Computed values

We ran DFT-PBEsol on the scandium copper indium oxide ScCu₂InO₄ (P3̄m1, trigonal) and found that its theoretical smallest direct gap is 0.847 eV.
We ran HSE06@PBE on AgGaSeTe (Cc) (+2.4% biaxial strain in the (001) plane, other dimensions held) and found that its theoretical smallest direct gap is 0.974 eV.
When the barium scandium zirconium oxide BaSc₂ZrO₆ (P4/mmm, tetragonal) is calculated with DFT-r2SCAN, the theoretical smallest direct gap is 1.667 eV.
We ran PBE+D3(BJ) on ordered W₀.₂₅Mo₀.₇₅SSe (Cm, monoclinic) (+4.5% uniaxial strain along [001], other dimensions held) and found that its theoretical smallest direct gap is 1.243 eV.
We ran DFT-PBE on ordered PbS₀.₅Se₀.₅ (P4/mmm, tetragonal) (-2.4% biaxial strain in the (001) plane) and found that its theoretical smallest direct gap is 0.156 eV. When unstrained PbS0.5Se0.5 (alloy, Fm-3m) is measured, the band gap is 0.33 eV (300 K).
We ran DFT-PBE on TaP₂VO₁₀ (Amm2, orthorhombic) and found that its theoretical smallest direct gap is 1.963 eV.
We ran GW (G0W0@PBE) on marcasite iron disulfide (Pnnm, orthorhombic) and found that its theoretical smallest direct gap is 0.925 eV.
When BaSnHfTiO₆ (F4̄3m, cubic) is calculated with DFT-PBE, the theoretical smallest direct gap is 2.470 eV.
We ran DFT-r2SCAN on ordered Sn₀.₅Si₀.₅C₄ (Cm, monoclinic) (remark: doubtful: the gap is so narrow that the bands may be crossed or inverted) and found that its theoretical smallest direct gap is 1.145 eV.
When Sc3InAl2N6 (C2) (-3% uniaxial strain along [001]) is calculated with rev-vdW-DF2, the theoretical smallest direct gap is 1.657 eV.
When Zr2N2O (I4/mmm) (at 4.5 GPa) is calculated with HSE06@PBE, the theoretical smallest direct gap is 3.342 eV.
We ran DFT-HSE06 on Pb₃S₂Se (P3̄m1, trigonal) (-1.6% biaxial strain in the (0001) plane) and found that its theoretical smallest direct gap is 0.399 eV.
We ran HSE06@PBE on GaBS2 (P-6m2) (+2.4% biaxial strain in the (0001) plane, other dimensions held) and found that its theoretical smallest direct gap is 3.066 eV.
We ran HSE06@PBE on ordered Al₀.₂₅In₀.₇₅P (P4̄3m, cubic) (+1% uniaxial strain along [110]) and found that its theoretical smallest direct gap is 1.923 eV. In experiments on Al0.25In0.75P (alloy, P63mc), the band gap is 2.05 eV (nanostructure, 300 K, cathodoluminescence).
We ran HSE06@PBE on the rubidium thallium bismuth chloride Rb₂TlBiCl₆ (Fm3̄m, cubic) and found that its theoretical smallest direct gap is 2.377 eV.
We ran DFT-PBE on the lanthanum scandium aluminum oxide La₂ScAl₃O₉ (Cmmm, orthorhombic) (at 2 GPa) and found that its theoretical smallest direct gap is 2.453 eV.
When Sn₂PtS₄Se₂ (P3m1, trigonal) (at 2 GPa) is calculated with PBE+D3(BJ) (remark: doubtful: the gap is so narrow that the bands may be crossed or inverted), the theoretical smallest direct gap is 1.078 eV.
When α-quartz SiO2 (P3221) (+1.2% biaxial strain in the (10-10) plane) is calculated with HSE06@PBE, the theoretical smallest direct gap is 7.669 eV. Measurements on unstrained SiO2 (P42/mnm) find an optical gap of 8.75 eV (single crystal, 290 K, optical absorption threshold).
We ran HSEsol on InGaO3 (R32) and found that its theoretical smallest direct gap is 3.387 eV. Experimentally, InGaO3 (β-Ga2O3 type, C2/m) has a band gap of 3.3 eV (approximate).
When ordered Na₀.₂₅Li₁.₇₅O (P4̄3m, cubic) (+4.5% shear strain between [110] and [001]) is calculated with HSE06@PBE, the theoretical smallest direct gap is 6.009 eV.
We ran mBJ on Zn2SSe (P-4m2) (-1.5% biaxial strain in the (100) plane) and found that its theoretical smallest direct gap is 3.152 eV.
When ZrPtS4 (P2/m) (-4.5% biaxial strain in the (100) plane, other dimensions held) is calculated with GW (G0W0@PBE) (remark: doubtful: the step to a band edge, which was taken from another method's bands, may not hold here), the theoretical smallest direct gap is 0.903 eV.
When Pb3Cd2Se5 (C2/m) (+2% biaxial strain in the (001) plane) is calculated with HSE06@PBE, the theoretical smallest direct gap is 1.687 eV.
When a nanosheet of MoSSe is calculated with HSE06@PBE, the theoretical smallest direct gap is 1.999 eV.
We ran HSE06@PBE on ZnN₄H₈Br₂ (C2/m, monoclinic) (+2% biaxial strain in the (001) plane) and found that its theoretical smallest direct gap is 5.736 eV.
We ran HSE06@PBE on Ga₆Al₂NP₇ (Pm, monoclinic) (+1.6% biaxial strain in the (100) plane, other dimensions held) and found that its theoretical smallest direct gap is 1.387 eV.
We ran B3LYP on MgTe (Fm-3m) and found that its theoretical smallest direct gap is 3.312 eV. In experiments on MgTe (F-43m), the band gap is 3.5 eV (quoted in the Experimental column of Table 1).
When ordered CdS₀.₅Se₀.₅ (P6̄m2, hexagonal) (+2.4% biaxial strain in the (0001) plane) is calculated with DFT-HSE06, the theoretical smallest direct gap is 0.619 eV.
We ran DFT-PBEsol on a sheet of InSb3Se4Te2 (on the lattice of BiSb3Se4Te2) and found that its theoretical smallest direct gap is 0.898 eV.
We ran HSE06@PBE on the strontium hafnium tin oxide Sr₂HfSnO₆ (I4/m, tetragonal) and found that its theoretical smallest direct gap is 6.008 eV.
We ran HSE06@PBE on a nanosheet of CaGeBr₅Cl and found that its theoretical smallest direct gap is 2.947 eV.
When lithium bismuthate (R3̄c, rhombohedral) is calculated with HSE06@PBE, the theoretical smallest direct gap is 1.522 eV. Experimentally, LiBiO3 (Pccn) has an optical gap of 1.8 eV (diffuse reflectance).